Calculated properties

Crystal; Symmetry; System; expt.; Method; Remark; Result
Fe3CoPt4; C2/m; -0.5% uniaxial strain along [001]; -; EAM (force field); -; average volume per atom 12.8 Å³ per atom
Al2InP3; I-4m2, No. 119; -; -; GGA-PBE; doubtful: it includes the strain energy of another functional's geometry; ΔHf -0.49 eV/atom
AlGa2InAs4; P-4m2, No. 115; uniaxially strained by -1.2% along [100]; -; GGA-PBEsol; -; "direction-averaged hole mass mh (harmonic mean) 0.073 m0; energy difference ΔE with respect to the unstrained lattice 1.089 meV per atom; uniaxial stress σ (positive in tension) -1.217 GPa"
InCu2ScO4; C2/m, No. 12; -; -; SevenNet-0 (machine-learned potential); -; "modulus of rigidity (Hill average) 32.06 GPa; aggregate Young's modulus Y (VRH) 88.75 GPa"
Li3Mn2GaO6; C2/m; -; -; PBE+U; -; "unit-cell parameter a 14.06 Å; lattice parameter b 2.867 Å; c-axis lattice parameter 5.803 Å; cell angle beta (conventional cell) 101.8 deg"
Hf2TiCN2; P-3m1, No. 164; -; -; GGA-PBE; doubtful: it includes the strain energy of another functional's geometry; ΔHf -1.43 eV/atom
A15 V3Ge; Pm-3n, No. 223; uniaxially strained by +1% along [111]; unstrained V3Ge (Pm-3n): volume 13.48 Å³/atom (diffraction); r²SCAN; -; average volume per atom 13.3 Å³ per atom
Mo3WN2; Imm2, No. 44; -; -; GGA-PBE; -; density of states N(E) averaged over approximately EF ± 0.4 eV 0.579 states/eV per atom
MoHfS4; P-6m2, No. 187; -; -; rSCAN; -; calculated energy band gap 0.00 eV
GaIn3Se3S; P3m1, No. 156; +1.2% (0001) biaxial strain; -; r²SCAN+rVV10; -; calculated energy band gap 0.66 eV
SnGeSSe; -; nanosheet; -; HSEsol; -; calculated energy band gap 1.27 eV
WSnO5; Pmn21, No. 31; -2% (001) biaxial strain; -; GGA-PBE; -; "unit-cell parameter a 3.740 Å; lattice parameter b 3.815 Å; c-axis lattice parameter 13.98 Å; crystal density 6.366 g cm⁻³; avg. NN distance rNN 1.891 Å; shortest O nearest-neighbour distance 1.783 Å"
elemental antimony (Sb); P63/mmc, No. 194; -; Sb (R-3m): volume 30.14 Å³/atom (diffraction); GGA-PBE; -; average volume per atom 30.2 Å³ per atom
Nb2Ti3N5; I4/mmm; -; -; MACE-MPA-0 (machine-learned potential); -; lowest q = 0 optical phonon frequency ν_opt (minus sign if imaginary) 72.12 cm-1
Ga4PAs3; I-42m, No. 121; -3% (001) biaxial strain; -; PET-OMat-S (machine-learned potential); -; "energy difference ΔE with respect to the unstrained lattice 14.64 meV per atom; average in-plane normal stress (+ tensile, − compressive) -3.546 GPa"
Pb3RbCs2I9; P-3m1, No. 164; -; -; GGA-PBE; -; average electron effective mass 0.18 m0
HfAsI; P3m1, No. 156; -2% (0001) biaxial strain; -; HSE; -; calculated smallest valence-to-conduction band gap at the same k-point 2.419 eV
manganese(IV) oxide (MnO2); Pnnm, No. 58; -; MnO2 (P42/mnm): volume 9.26 Å³/atom (diffraction); LDA; -; average volume per atom 8.8 Å³ per atom
Ni2Ti2GeSi; P21/m, No. 11; -0.5% (010) biaxial strain; -; GGA-PBEsol; -; average volume per atom 13.1 Å³ per atom
Sn2Co2Ag3Pd; Pm, No. 6; -; -; GGA-PBE; -; ΔHf 0.09 eV/atom
Ti2HfN3; C2/c, No. 15; -; -; RPBE; -; "density of states N(E) averaged over approximately EF ± 0.4 eV 0.435 states/eV per atom; energy relative to the Immm ordering 1.562 meV per atom"
Ga4InN3Sb2; Cm, No. 8; -; -; GGA-PBEsol; -; average volume per atom 18.3 Å³ per atom
YIn2AlN4; I4/mmm; -; -; MACE-MPA-0 (machine-learned potential); -; incompressibility 175 GPa
sodium acid fluoride (NaHF2); R-3m, No. 166; -; volume 11.98 Å³/atom (diffraction); r²SCAN+D4; -; average volume per atom 11.4 Å³ per atom
simple cubic elemental tin; -; -; Sn (I41/amd): volume 27.05 Å³/atom (diffraction); r²SCAN; -; average volume per atom 28.5 Å³ per atom
GeBiSb3Te7; P3m1, No. 156; -; -; PET-OMAD-S (machine-learned potential); doubtful: it includes the strain energy of another functional's geometry; ΔHf -0.14 eV/atom
matlockite-type SrFCl; P4/nmm; -1.2% biaxial strain in the (001) plane; -; GGA-PBE; -; "direction-averaged hole mass mh (harmonic mean) 1.636 m0; energy difference ΔE with respect to the unstrained lattice 1.236 meV per atom; average in-plane normal stress (+ tensile, − compressive) -0.813 GPa"
MoWSe4; P-6m2, No. 187; +1.5% (0001) biaxial strain; unstrained MoWSe4 (alloy, P63/mmc): smallest direct gap 1.56 eV (optical absorption at room temperature); r²SCAN; -; calculated smallest valence-to-conduction band gap at the same k-point 1.287 eV
Y2PF3; Cmmm, No. 65; at p = 6 GPa; -; PET-MAD-S 1.6 (machine-learned potential); without LO-TO splitting; top zone-centre optical mode 571 cm-1
Co6FeMn; Fm-3m, No. 225; -; -; GGA-PBE; -; "C44 126.2 GPa; highest spin moment of any atom 2.627 Bohr magnetons; Poisson's ratio (Hill) 0.273; polycrystalline longitudinal sound velocity 5.467 km/s; transverse wave speed cT in a polycrystalline solid 3.055 km/s; Debye characteristic temperature from elastic data 453.7 K"
WIn6O12; R-3, No. 148; -; -; HSE; -; calculated energy band gap 3.75 eV
GeSi3C4; P3m1, No. 156; -; -; HSE06@PBE; -; calculated energy band gap 2.92 eV